crystal	symmetry	system	theory	remark	result	lab value
Li3AgI4	I-42m	-	DFT-HSE06	-	calculated smallest valence-to-conduction band gap at the same k-point 4.466 eV	-
BaHSBr	P63mc	-	DFT-HSE06	-	calculated smallest valence-to-conduction band gap at the same k-point 5.117 eV	-
spinel cadmium indate	-	biaxially strained by +2% in the (110) plane	r²SCAN+D3(BJ)-ATM	-	calculated smallest valence-to-conduction band gap at the same k-point 1.476 eV	-
chloromagnesite (magnesium chloride)	-	-	HSEsol	-	calculated smallest valence-to-conduction band gap at the same k-point 6.864 eV	band gap = 9.2 eV
ReO3-type scandium fluoride	-	-	DFT-HSE06	-	calculated smallest valence-to-conduction band gap at the same k-point 9.294 eV	-
ordered Mg0.25Hg0.375Zn0.375S	P3m1	-	DFT-HSE06	-	calculated smallest valence-to-conduction band gap at the same k-point 1.440 eV; hole effective mass mh* harmonically averaged over directions 0.504 m0	-
Sr3Bi2O4Te2	R-3m	-	HSE06+D3(BJ)	-	calculated smallest valence-to-conduction band gap at the same k-point 2.128 eV; hole effective mass mh* harmonically averaged over directions 0.246 m0; isotropic shear modulus μ (Hill approximation) 30.46 GPa; isotropic Young's modulus in the Voigt–Reuss–Hill (VRH) scheme 78.87 GPa; elastic stiffness c11 120.3 GPa; elastic stiffness c12 61.70 GPa	-
Rb2Ga2SiGe	P-6m2	+1% biaxial strain in the (0001) plane	PBEsol+SOC	doubtful: the gap is so narrow that the bands may be crossed or inverted	calculated smallest valence-to-conduction band gap at the same k-point 0.025 eV	-
tetragonal copper mercury iodide	-	uniaxial [001] strain of +1.5%	DFT-HSE06	-	calculated smallest valence-to-conduction band gap at the same k-point 1.918 eV; ΔE vs. the undeformed cell 0.363 meV atom⁻¹; applied uniaxial stress (σ > 0 for tension) 0.223 GPa	Cu2HgI4 (I-42m): band gap = 1.96 eV (film, optical measurement)
Cu2SbPS8	C2	-	r²SCAN+D3(BJ)	-	calculated smallest valence-to-conduction band gap at the same k-point 1.090 eV	-
NaGeSb	P63mc	+2% biaxial (0001) strain at constant perpendicular cell length	HSEsol+SOC	-	calculated smallest valence-to-conduction band gap at the same k-point 0.554 eV; ΔE vs. the undeformed cell 6.533 meV atom⁻¹; average in-plane normal stress (+ tensile, − compressive) 1.830 GPa	-
Ga2BP3	Cmc21	uniaxial [010] strain of +0.75%	DFT-HSE06	-	calculated smallest valence-to-conduction band gap at the same k-point 2.201 eV	-
AgCd2InSe4	I-42m	-	B3PW91	-	calculated smallest valence-to-conduction band gap at the same k-point 1.425 eV	-
MgCd4Se2Te3	R3m	at 6 GPa	GW (G₀W₀@r²SCAN)	-	calculated smallest valence-to-conduction band gap at the same k-point 1.536 eV	-
Na2CuAsS4	I-42m	-	TASK	-	calculated smallest valence-to-conduction band gap at the same k-point 1.488 eV	-
BeCu2SiS4	I-42m	+3% biaxial (100) strain at constant perpendicular cell length	DFT-HSE06	-	calculated smallest valence-to-conduction band gap at the same k-point 2.643 eV	-
AuLiCuPSe4	I-4	under uniaxial strain of +1.5% in the [001] direction, other dimensions fixed	SCAN0	-	calculated smallest valence-to-conduction band gap at the same k-point 2.382 eV; ΔE vs. the undeformed cell 0.646 meV atom⁻¹; applied uniaxial stress (σ > 0 for tension) 0.861 GPa	-
BaZrN2	P4/nmm	-	DD-PBE0	-	calculated smallest valence-to-conduction band gap at the same k-point 2.064 eV	smallest direct gap = 1.99 eV (298 K, diffuse reflectance)
Mg2BeZnS4	R3m	constrained to the Mg2BeCdS4 lattice	r²SCAN0	-	calculated smallest valence-to-conduction band gap at the same k-point 4.797 eV	-
NbSe2H	R3m	-	DSH	-	calculated smallest valence-to-conduction band gap at the same k-point 2.539 eV	-
Sr3PCl3	Pm-3m	constrained to the Ca3PCl3 lattice	DFT-HSE06	-	calculated smallest valence-to-conduction band gap at the same k-point 1.924 eV	-
α-Bi2SeO5	Aem2	uniaxial [001] strain of -0.8%	N12	-	calculated smallest valence-to-conduction band gap at the same k-point 3.112 eV	-
KMg4Sb3	R-3m	-	DFT-HSE06	-	calculated smallest valence-to-conduction band gap at the same k-point 1.363 eV	-
CdH4O2Br2	C2/m	-	GW (G₀W₀@r²SCAN)	-	calculated smallest valence-to-conduction band gap at the same k-point 5.768 eV	-
Cd4HgZnS6	P3m1	-	DFT (LDA)	-	calculated smallest valence-to-conduction band gap at the same k-point 0.476 eV	-
Mg2La2CuAgP4	Cm	-	DFT-r2SCAN	-	calculated smallest valence-to-conduction band gap at the same k-point 0.815 eV	-
ordered Mg0.2Zn0.8S0.8Se0.2	R3m	constrained to the CdZn4S4Se lattice	DFT-HSE06	-	calculated smallest valence-to-conduction band gap at the same k-point 2.807 eV	-
CaCd2As2	P-3m1	-	GW (G₀W₀@r²SCAN)	-	calculated smallest valence-to-conduction band gap at the same k-point 0.977 eV	-
ordered Ga0.25Al0.75As0.5P0.25Sb0.25	Pm	biaxially strained by +0.5% in the (001) plane	DFT (LDA)	doubtful: the gap is so narrow that the bands may be crossed or inverted	calculated smallest valence-to-conduction band gap at the same k-point 0.137 eV	-
PMCA CZTS	-	-	r²SCAN+D3(BJ)	-	calculated smallest valence-to-conduction band gap at the same k-point 0.291 eV	-
ordered CdS0.75Te0.125Se0.125	Pm	constrained to the Hg8S6TeSe lattice	DFT-HSE06	-	calculated smallest valence-to-conduction band gap at the same k-point 1.826 eV	-
Ga4BSb5	Imm2	constrained to the Al4BSb5 lattice	DFT-HSE06	-	calculated smallest valence-to-conduction band gap at the same k-point 0.562 eV	-